## Ag₂ZnGeTe₄ (space group I4̄, no. 82)
PET-OMAD-S (machine-learned potential) results
lowest optical phonon at the zone centre (negative if imaginary): 28.75 cm⁻¹
mean lattice thermal conductivity at 300 K: 1.465 W/(m K)
lattice thermal conductivity across the c axis at 300 K: 1.492 W/(m K)
lattice thermal conductivity along the c axis at 300 K: 1.409 W/(m K)
mean lattice thermal conductivity at 300 K with a single isotope of each element: 1.472 W/(m K)

## ordered In₀.₆Ga₀.₄P₀.₈As₀.₂ (space group Imm2, no. 44)
DFT (r2SCAN) results
hole mass (harmonic mean over directions): 0.175 m_e

## CsRb₂AsF₆ (space group R3, no. 146)
CAM-B3LYP results
elastic constant C33: 23.56 GPa
elastic constant C44: 9.11 GPa
Poisson's ratio (Hill average): 0.372
longitudinal speed of sound in a polycrystal: 2.703 km/s
transverse speed of sound in a polycrystal: 1.220 km/s
elastic Debye temperature: 148.0 K

## CaO, ε_[110] = -3%, uniaxial
DFT (PBEsol) results
volume: 13.3 Å³ per atom
observed: unstrained CaO (Fm-3m): volume 13.94 Å³/atom (298 K, diffraction)

## CsLaZnTe₃ (space group Cmcm, no. 63)
r2SCAN-L results
remark: doubtful: it includes the strain energy of another functional's geometry
formation energy: -1.33 eV per atom

## CrWSi₄ (space group F222, no. 22)
LAK results
density of states within about 0.4 eV of the Fermi level: 0.260 states/eV per atom

## HfCo₂Ag (space group P4/mmm, no. 123), in the unit cell of HfCo₂Cu
DFT-LDA results
computed band gap: 0.00 eV

## ScCoFeGe₂ (space group I4̄m2, no. 119), (001) in-plane biaxial strain of -2.25%, no out-of-plane cell relaxation
rMS-RPBEl results
computed band gap: 0.00 eV

## MgAg₂GeSe₄ (space group I4̄2m, no. 121)
hybrid DFT (HSE06) results
computed band gap: 1.19 eV

## ordered AlP₀.₅As₀.₅ (space group P3m1, no. 156), (0001) in-plane biaxial strain of -1.2%
GFN1-xTB (tight binding) results
lowest optical phonon at the zone centre (negative if imaginary): 64.94 cm⁻¹

## KNa₂As (space group Fm3̄m, no. 225)
DFT (PBEsol) results
formation energy: -0.36 eV per atom

## ordered Sc₀.₂In₀.₆Al₀.₂N (space group R3m, no. 160), ε_[11̄00] = +2%, uniaxial
r2SCAN+D3(BJ) results
energy relative to the unstrained cell: 2.866 meV/atom
uniaxial stress, positive in tension: 3.283 GPa

## Ta₄C₃Si (space group Pmm2, no. 25)
hybrid DFT (HSE06) results
bulk modulus: 255 GPa

## Sr2Zn2OSe2F2 (space group I4/mmm)
DFT (PBEsol) results
shear modulus (Hill average): 31.73 GPa
Young's modulus (Hill average): 82.96 GPa
elastic constant C11: 133.7 GPa
elastic constant C12: 78.38 GPa
elastic constant C13: 48.27 GPa

## Al₂PSbO₈ (space group Cmmm, no. 65)
DFT (PBEsol) results
remark: without LO-TO splitting
highest zone-center phonon frequency: 878 cm⁻¹

## ZrPd2In (space group Fm-3m)
optB88-vdW results
density of states within about 0.2 eV of the Fermi level: 0.700 states/eV per atom
mean Fermi velocity: 4.078 10⁵ m/s

## IrPtCuAl (space group F4̄3m, no. 216)
HSEsol results
density of states within about 0.2 eV of the Fermi level: 0.249 states/eV per atom
mean Fermi velocity: 8.922 10⁵ m/s

## CaSb₂ZrO₆ (space group R3, no. 146)
DFT (r2SCAN) results
remark: doubtful
volume: 16.9 Å³ per atom

## gray antimony (Sb), (112̄0) in-plane biaxial strain of -0.5%
DFT (PBEsol) results
energy relative to the unstrained cell: 0.437 meV/atom
mean in-plane stress, positive in tension: -0.438 GPa

## SrCaAu2Ga2 (space group P-3m1)
DFT (PBEsol) results
remark: without LO-TO splitting
highest zone-center phonon frequency: 207 cm⁻¹

## Fe2AlB2 (space group Cmmm)
DFT (r2SCAN) results
lowest optical phonon at the zone centre (negative if imaginary): 219.2 cm⁻¹

## SnGe4 (space group R3m), +1.6% uniaxial strain along [0001], other dimensions held
DFT (r2SCAN) results
computed band gap: 0.00 eV

## ordered ZnS₀.₅Se₀.₂₅Te₀.₂₅ (space group R3m, no. 160)
DFT (PBEsol) results
formation energy: -0.40 eV per atom

## Ga2AlNP2 (space group Imm2)
DFT (PBEsol) results
bulk modulus: 108 GPa